| crystal | space group | case | expt. | method | result |
|---|---|---|---|---|---|
| BaMg₂P₂O₈ | P3̄, trigonal | - | - | r2SCAN meta-GGA | average volume per atom 15 Å^3/atom |
| Sc₂InO | R3̄m, rhombohedral | - | - | GGA-PBEsol | D(E) averaged from about 0.2 eV below to about 0.2 eV above EF 0.294 states/eV per atom; average Fermi velocity 5.066 10⁵ m/s; GH 71.20 GPa; modulus of elasticity (Hill average) 175.3 GPa; elastic stiffness coefficient c11 209.6 GPa; elastic stiffness coefficient c12 53.70 GPa |
| C16H8F2N2O2 | P21/c | - | C16H8F2N2O2 (P21/c): optical gap 1.66 eV (film, 20 nm, UV-vis absorption) | HSE06+D3(BJ) | calculated Eg 1.6 eV |
| Ta₄Pd₃Au | Pm, monoclinic | (100) biaxial strain, ε = +1% | - | r2SCAN meta-GGA | average volume per atom 17 Å^3/atom |
| Pb₂CdBeS₄ | P3m1, trigonal | keeping the Pb₂CdBeSe₄ lattice | - | HSE06 hybrid DFT | calculated minimum direct band gap 1.830 eV; orientationally averaged effective hole mass (harmonic average) 1.569 m₀ |
| CsScS₂ | P6₃/mmc, hexagonal | at p = 1 GPa | - | PET-OMAD-S (machine-learned potential) | average volume per atom 24 Å^3/atom |
| Pd₉InPb₂ | P3̄m1, trigonal | - | - | PET-OMat-S (machine-learned potential) | bulk modulus B0 129 GPa |
| Li₂MgSiS₂Te₂ | C2, monoclinic | - | - | GGA-PBEsol | S-wave velocity of the polycrystalline material 2.026 km s⁻¹; Debye temperature derived from elastic moduli 233.9 K |
| PNi₂GaO₆ | R3, rhombohedral | - | - | PBEsol+DMFT | maximum PM-phase persistent d-shell moment 1.880 μB; largest equal-time local magnetic moment of any d shell 1.914 μB |
| Na₉AsTe₃ | Pm3̄m, cubic | - | - | GGA-PBEsol | average volume per atom 29 Å^3/atom |
| PbMoF₆ | Fm3̄m, cubic | - | - | r2SCAN meta-GGA | ρ_calc 4.045 g/cm3; mean distance to the closest neighbouring atom 2.024 Å; lattice parameter a 8.815 Å; minimum pair distance r_min around Pb sites 2.444 Å |
| full-Heusler ZrCo2Ga | Fm-3m | +2% biaxial strain in the (001) plane | - | PBEsol+SOC | net magnetic moment μ 0.2 μB/atom |